Computed values

AlB3N3As (Imm2) by GFN1-xTB (tight binding) (remark: doubtful: it relaxed to a cell whose proportions differ from the given one's by over 8%) => lowest Γ-point phonon frequency excluding acoustic modes (imaginary reported as negative) -185.8 cm^-1
VSnS4 (P2/m), ε_[001] = -0.8%, uniaxial by PBE+D3(BJ) => volume 19.4 Å^3/atom
CdBe3SSe3 (R3m) by DFT (PBEsol) => mh* (harmonic average over directions) 0.463 m0, G_VRH 35.69 GPa, polycrystalline Young's modulus (Hill) 92.23 GPa, elastic modulus C11 124.1 GPa, elastic modulus C12 47.10 GPa
Ti4CN3 (R-3m), -3% (0001) biaxial strain by DFT (PBEsol) => calculated energy gap 0.00 eV
Li2Cl3 (R-3c) by MACE-MPA-0 (machine-learned potential) => E_f -1.37 eV per atom
SrTiO3 (P4mm) by hybrid DFT (HSE06) => calculated direct band gap 3.688 eV [experimental value: SrTiO3 (cubic perovskite, Pm-3m): smallest direct gap = 3.77 eV (single crystal, 300 K, spectroscopic ellipsometry)]
rutile SnO2 (P42/mnm), +2% (001) biaxial strain by DFT (PBE) => strain perpendicular to the (001) plane -1.253 %
ordered Si2.5Ge0.5N4 (Pm) by DFT (PBEsol) => calculated energy gap 3.83 eV
ordered Cd0.5Zn0.5S0.75Se0.25 (R3m), ε_[0001] = -1.5%, uniaxial by DFT (PBEsol) => calculated energy gap 0.53 eV
Co3NiSi8 (R-3m), ε_[1-100] = -1%, uniaxial by DFT (PBE) => average transverse strain 0.321 %
CuGeO2 (P4/nmm), under an applied pressure of 5 GPa by PBEsol+U => volume 13.0 Å^3/atom
TaW2MoP4 (Amm2) by PW91 => calculated energy gap 0.00 eV
InAlP2 (P-4m2), -1% biaxial strain in the (001) plane by GFN1-xTB (tight binding) => volume 23.6 Å^3/atom
B2 YZn (Pm-3m), -2% (111) biaxial strain by PET-MAD-S 1.6 (machine-learned potential) (remark: without LO-TO splitting) => highest phonon wavenumber at q = 0 (without LO–TO splitting) 157 cm^-1
ordered AlP0.25As0.25Sb0.5 (Cm), keeping the Ga4PAsSb2 lattice by DFT (PBEsol) => electron band mass 0.33 m0
WMo2Al (Ama2) by EAM (force field) => volume 16.5 Å^3/atom
trigonal Te by PET-OMat-S+D3(BJ) (machine-learned potential) => volume 32.7 Å^3/atom [experimental value: volume = 34.00 Å³/atom (diffraction)]
zinc-blende InN by PET-OMat-S+D3(BJ) (machine-learned potential) => bulk modulus 126 GPa [experimental value: InN (wurtzite, P63mc): bulk modulus = 144 GPa (X-ray diffraction)]
GeSiO4 (P21) by DFT (PBE) => lattice parameter along the a axis 5.064 Å, lattice parameter b 5.100 Å, cell length c 7.135 Å, crystallographic density Dx 2.969 g cm⁻³, cell angle beta (conventional cell) 90.28 degrees
PtNiGa2 (P4/mmm) by AM05 => E_f -0.47 eV per atom
ordered Ga0.75Al0.25Sb0.25P0.25As0.5 (Pm), +0.75% (001) biaxial strain by GFN1-xTB (tight binding) => volume 24.4 Å^3/atom
PtBi2 (P31m), -1.2% biaxial strain in the (0001) plane by DFT (PBE) => lattice parameter along the a axis 6.609 Å, cell length c 6.399 Å, crystallographic density Dx 12.62 g cm⁻³, mean distance to the closest neighbouring atom 2.816 Å, d_min(Bi–first shell) 2.776 Å, longest Bi–X distance (X = first-shell neighbor) 2.866 Å [experimental value: unstrained PtBi2 (pyrite, Pa-3): density = 13.526 g/cm³ (298 K); unstrained PtBi2 (trigonal layered, P31m): a = 6.571, c = 6.159 Å (single crystal)]
SnSi7C8 (P3m1) by DFT-LDA (remark: doubtful: it includes the strain energy of another functional's geometry) => E_f -0.05 eV per atom
ordered Sn0.5Ge0.5Si2N4 (Pm), under biaxial strain of +3% in the (001) plane, other dimensions fixed by DFT (PBE) => mean distance to the closest neighbouring atom 1.803 Å, d_min(Si–first shell) 1.746 Å, longest Si–X distance (X = first-shell neighbor) 1.866 Å